Simulation summary

When BiFeO3 (R3c) is measured, the volume is 12.40 Å³/atom (10 K, diffraction). When BiFeO3 (space group Pna21) is calculated with hybrid DFT (HSE06), the volume per atom is 13.7 Å³ per atom.
We ran DFT (r2SCAN) on the (100) face of Pt$_7$Mn$_5$ (space group Pmmm) and found that its surface formation energy is 2.01 J m-2.
As measured, MgO (rocksalt, Fm-3m) has an electronic permittivity of 2.95 (single crystal, 295 K, infrared reflectance). We ran DFT (r2SCAN) on wurtzite MgO (space group P63mc) and found that its optical dielectric constant is 2.82, its lowest zone-center optical phonon frequency is 197 cm-1 and its highest phonon frequency at Γ with the non-analytical term correction is 732 cm-1.
We ran DFT (r2SCAN) on the (112) face of SnAl$_2$ZnSb$_4$ (space group I$\bar{4}$2m) (remark: may be polar) and found that its surface formation energy is 0.70 J m-2.
We ran Boltzmann equation in r2SCAN+U on hexagonal BaNiO3 (space group #185) (temperature: 300) and found that its r2SCAN+U BTE lattice thermal conductivity κ$_{lat}$ at 300 K, averaged over x, y and z is 14.81 W/(m K), its lowest directional κ$_L$ at 300 K (r²SCAN+U) is 2.63 W/(m K), its maximum-to-minimum directional phonon thermal conductivity ratio at 300 K from r²SCAN+U is 14.9, its mean phonon Γ/ω (r2SCAN+U, 300 K) is 1.4 % and its coherence fraction κ$_C$/κ$_L$ at 300 K (r2SCAN+U, BTE) is 5.00 %.
We ran DFT (r2SCAN) on AlSc$_2$Si$_2$ (space group Immm) (spin-orbit: if heavy) and found that its ρ(300 K) for 8 nm × 8 nm wire (r2SCAN, SOC-corrected where applicable) is 19.5 uOhm cm.
In experiments on GeSe (Pnma), the formation enthalpy is -50.3 kJ/mol, or -0.261 eV/atom (298.15 K, fluorine combustion calorimetry). We ran r2SCAN+rVV10 on alpha-germanium(II) selenide and found that its ΔH$_f$ is -0.21 eV per atom.
We ran DFT (r2SCAN) on Re4Al3 (space group I4/mmm) and found that its ΔH$_f$ is -0.33 eV per atom.
We ran r2SCAN+rVV10 on the (11$\bar{2}$8) face of ordered W$_{0.5}$Mo$_{0.5}$Te$_2$ (space group P$\bar{6}$m2) (remark: perhaps lowered by a distortion) and found that its surface formation energy is 0.79 J m-2.
We ran DFT (r2SCAN) on GaZnLi$_2$ (space group F$\bar{4}$3m) and found that its volume per atom is 14.2 Å³ per atom.
We ran DFT (r2SCAN) on the (10-14) surface of Ca6FeN5 (space group R3c) and found that its surface formation energy is 0.76 J m-2.
When KFeS2 (space group P21/c) (temperature: 300) is calculated with hybrid DFT (HSE06) (remark: without scattering by spins), the lattice thermal conductivity along the most conductive direction at 300 K from the Boltzmann transport equation with HSE06 is 0.84 W/(m K), the Tr(κ$_L$)/3 of the isotope-pure crystal at 300 K from the phonon Boltzmann equation with HSE06 is 0.66 W/(m K), the 300 K lattice thermal conductivity (LTC) along a from the Peierls–Boltzmann equation using HSE06 is 0.47 W/(m K), the lattice thermal conductivity along the b axis at 300 K from the Boltzmann transport equation with HSE06 is 0.84 W/(m K) and the κ$_L$,c (300 K, BTE, HSE06) is 0.68 W/(m K).
We ran DFT (r2SCAN) on hexagonal MoBO3 (space group P-62c, No. 190) and found that its mass density is 5.02 g/cm^3, its energy above the convex hull of competing phases is 89 meV/atom and its E$_{coh}$ is 6.20 eV per atom.
We ran r2SCAN+rVV10 on ordered Ta$_{0.5}$Nb$_{0.5}$Po$_3$ (space group Amm2) and found that its total magnetic moment per atom is 0.00 μ_B/atom.
When the (10$\bar{1}$3) face of SnCuTi (space group P6$_3$mc) is calculated with r2SCAN+rVV10, the surface formation energy is 1.58 J m-2.
When MgGaBO$_6$C (space group P2/c) is calculated with r2SCAN+rVV10, the ΔH$_f$ is -2.31 eV per atom.
We ran DFT (r2SCAN) on Nb$_{12}$Ge$_3$Sb (space group Cmmm) and found that its mass density is 8.67 g/cm^3, its E$_{coh}$ is 6.04 eV per atom and its D(E$_F$) is 1.312 per eV per atom.
We ran derived from AMSET without the carriers' screening of phonons (r2SCAN's bands fitted to HSE06's, with spin-orbit coupling), and from the phonons' Boltzmann equation (r2SCAN+rVV10) on HgSe$_2$ (space group P3$_1$21) (temperature: 300) and found that its dimensionless figure of merit at 600 K, optimised over electron concentration, with the phonon thermal conductivity scaled from 300 K is 1.20.
When lead(II) metavanadate (PbV$_2$O$_6$) (space group C2/m) is calculated with r2SCAN+U, the volume per atom is 15.3 Å³ per atom.
When BiSrK$_6$ (space group P4/nmm) is calculated with DFT (r2SCAN), the mass density is 1.65 g/cm^3, the energy above the convex hull of competing phases is 32 meV/atom, the E$_{coh}$ is 1.45 eV per atom and the D(E$_F$) is 0.49 per eV per atom.
Measurements on AuCu3 (Fm-3m) find a band gap of 0 eV (a metal, no gap). When AuCu$_3$ (space group I4/mmm) is calculated with DFT (r2SCAN), the theoretical bandgap energy is 0.00 eV.
When Ti2O3 (space group Pbcn) is calculated with r2SCAN+U, the energy above the convex hull of competing phases is 22 meV/atom.
In experiments on GaInO3 (β-Ga2O3 type, C2/m), the band gap is 3.3 eV (approximate). When GaInO$_3$ II is calculated with hybrid DFT (HSE06), the theoretical bandgap energy is 3.26 eV.
When the (011) face of Sc$_2$Y$_2$Te$_3$Se$_2$S$_2$ (space group P$\bar{1}$) is calculated with DFT (r2SCAN), the VBM depth below vacuum is 5.64 eV.
We ran DFT (r2SCAN) on Al$_2$Hg$_2$Sb$_2$TeSe (space group Cmm2) and found that its theoretical bandgap energy is 0.07 eV.
When GaZnGeN$_3$ (space group P2$_1$) (temperature: 300) is calculated with Boltzmann equation in r2SCAN, the lattice thermal conductivity (κ$_{xx}$ + κ$_{yy}$ + κ$_{zz}$)/3 at 300 K in r2SCAN is 75.4 W/(m K), the lattice contribution to the thermal conductivity along the least conducting axis at 300 K, calculated by solving the BTE with the r²SCAN functional is 71.74 W/(m K), the κ$_L$,max/κ$_L$,min at 300 K (r2SCAN, BTE) is 1.10, the mean phonon Γ/ω at 300 K (r2SCAN BTE) is 0.52 % and the Wigner coherence term as a fraction of the total lattice thermal conductivity at 300 K (r2SCAN, Boltzmann transport) is 0.46 %.
We ran r2SCAN+U on Pb3Cu8ZnO8 (space group P2) and found that its ΔH$_f$ is -0.87 eV per atom.
When Ga$_2$Fe$_3$Mn$_4$ (space group P$\bar{1}$) is calculated with DFT (r2SCAN), the bulk modulus is 104 GPa.
When AlZnRb$_2$As$_2$Br (space group I$\bar{4}$m2) is calculated with DFT (r2SCAN), the total magnetic moment per atom is 0.00 μ_B/atom.
When Ta$_3$N$_4$ (space group I4/mmm) is calculated with r2SCAN+rVV10, the middle principal plasma frequency normalised by the highest is 1, the solar absorptivity of a planar surface is 31 %, the daylight transmittance at a film thickness of 10 nm is 35 %, the LSPR quality factor −ε′/ε″ (λ = 633 nm) is 0.52, the reflectance at 633 nm is 76 % and the reflectance difference between polarizations at 633 nm is 9 points.
When ordered W$_{0.5}$Mo$_{0.5}$I$_2$ (space group Cmc2$_1$) is calculated with DFT (r2SCAN), the shear modulus is 7 GPa and the E-modulus is 16 GPa.
As measured, Ti5Si4 (tetragonal, P41212) has a density of 4.25 g/cm³. We ran DFT (r2SCAN) on Ti$_5$Si$_4$ (space group Pnma) and found that its mass density is 4.30 g/cm^3, its energy above the convex hull of competing phases is -17 meV/atom, its E$_{coh}$ is 5.49 eV per atom and its D(E$_F$) is 0.52 per eV per atom.